- (10-10) hexagonal Mn3BaAs3 surface [P63/m], slab thickness = 15.0 Å: DFT (PBEsol) (remark: doubtful: the cells may be in different spin or electronic states, so their differences needn't come from the stated change) density of states within about 0.2 eV of the Fermi level 0.577 states/eV per atom, spin polarisation near the Fermi level -7.52 %, largest spin moment on one atom 1.899 μB
- trigonal AlBaP2O8 [P-3m1], neutral hydrogen in an interstitial position, 36-atom cell, chemical potentials of the pure elements: DFT (r2SCAN) formation energy -1.6 eV
- (10-10) hexagonal SrTe surface [P63/mmc], slab thickness = 4.0 Å: HISS+SOC electron affinity 2.5 eV [experiment: SrTe (Fm-3m): electron affinity 2.4 eV (temperature dependence of conductivity and thermionic emission)]
- Pt2Au13 [P-1], neutral O interstitial, 30-atom cell: HISS density of states within about 0.4 eV of the Fermi level 0.235 states/eV per atom
- (0 1 0) orthorhombic TaSr2RbO5 surface [Immm], slab thickness = 6.2 Å: HSE03+SOC calculated band gap 3.1 eV
- tetragonal AlPt3 [P4/mbm], sodium dopant on a platinum site (site 3 of 3), dopant: Na, 8.33%: DFT (LDA) density of states within about 0.4 eV of the Fermi level 0.468 states/eV per atom
- (1 0 0) monoclinic Ga2Zn2Mn3 surface [C2/m], slab thickness = 9.0 Å: DFT (r2SCAN) density of states within about 0.2 eV of the Fermi level 0.548 states/eV per atom, spin polarisation near the Fermi level -39.85 %, largest spin moment on one atom 3.606 μB
- hexagonal V3S4 [P63/m], bismuth dopant on a vanadium site, 1/12 substitution: DFT (PBEsol) density of states within about 0.4 eV of the Fermi level 0.571 states/eV per atom
- Sc4FeTe [C2/c]: DFT (PBEsol) calculated band gap 0.0 eV
- cubic Rh7Ru [Fm-3m], neutral rhodium vacancy (next to 12 Rh), supercell of 32 atoms: BLYP density of states within about 0.4 eV of the Fermi level 1.377 states/eV per atom
- Pb3SnSSe3 [Amm2]: hybrid DFT (HSE06) calculated widest gap near the Fermi level 0.424 eV, calculated gap between filled and empty levels 0.424 eV
- Mg3Y3Ir2Au, (10-10) film, about 13 Å thick (on the ordered crystal's own axes), with Sc for the outermost Y: DFT (r2SCAN) work function 3.3 eV
- FrCdP [P4/nmm]: DFT (PBEsol) bulk modulus 20 GPa
- (0 1 0) fergusonite NbLuO4 surface [C2/c], slab thickness = 5.4 Å: HISS+SOC electron affinity 2.5 eV
- SnCdP2 chalcopyrite, cobalt dopant on a tin site, 1/8 substitution: DFT (r2SCAN) lattice constant a 5.900 Å, lattice constant c 11.37 Å, mean distance from the doped site to its 4 nearest neighbours 2.200 Å, change in volume per atom -3.083 %
- Ga2CoMg, (010) film, approximately 7 Å thick, indexed in the unit cell of the ordered structure: DFT (LDA) work function 4.5 eV